Calculated properties

## AuLaO2 in R-3m
N12 results
remark: without LO-TO splitting
maximum zone-center phonon frequency (no LO-TO splitting): 624 1/cm

## BaTiAs2 in P63/mmc, +2.4% biaxial strain in the (0001) plane
HSE06 results
remark: without LO-TO splitting
maximum zone-center phonon frequency (no LO-TO splitting): 256 1/cm

## fluorite CdF2 in Fm-3m, -2.25% uniaxial strain along [111]
r2SCAN results
remark: without LO-TO splitting
maximum zone-center phonon frequency (no LO-TO splitting): 318 1/cm
experiment: unstrained CdF2 (Fm-3m): highest zone-centre phonon = 315 cm⁻¹ (300 K, Raman scattering)

## Na2FrAsTe4 in I-42m
r2SCAN results
remark: without LO-TO splitting
maximum zone-center phonon frequency (no LO-TO splitting): 230 1/cm